Within PBEsol, Nb4CN3 in Pm-3m (remark: doubtful: it includes the strain energy of another functional's geometry) is found to have a ΔE_f of -1.05 eV/atom.

Within PBE+U, La4AgVO8 in Cmmm is found to have a unit cell dimension a of 5.709 Å, a cell parameter along the b axis of 12.49 Å and a lattice constant c of 5.972 Å.

ordered W0.25Mo0.75 in R-3m (uniaxial strain ∥ [1-100]: +2.4%, transverse dimensions constant) was studied in EAM (force field), where its strain energy equals 12.42 meV atom⁻¹ and its uniaxial normal stress (compression negative) equals 10.26 GPa.

cubic perovskite PbZrO3 (Pm-3m starting model) was studied in revPBE, where its computed min. direct gap equals 2.414 eV.

Within PBEsol, SnC in P63/mmc (remark: doubtful) is found to have a DOS within ~0.2 eV of E_F of 0.078 states/eV per atom.

Within PBEsol, ordered Ga0.5Al0.5N in P3m1 is found to have a lowest Γ-point phonon frequency excluding acoustic modes (imaginary reported as negative) of 116.2 1/cm, a ⟨ε_∞⟩ of 5.133, an isotropically averaged refractive index n(λ → ∞) of 2.266 and a birefringence (n_e − n_o) of 0.040. In the lab, Ga0.5Al0.5N (alloy, P63mc) shows an electronic permittivity of 4.4 (film, in the basal plane, infrared ellipsometry).

Within r2SCAN, ordered In0.5Ga0.5S0.5Te0.5 in Pm (biaxial ε_∥ = +2.4%, (001) plane) (remark: doubtful: the k-points may have missed a band edge, or a crossing of bands) is found to have a m_e* of 0.41 m0.

Within PBE, Mn23B3C3 in R3m is found to have a cell volume per atom of 9.8 Å³ per atom.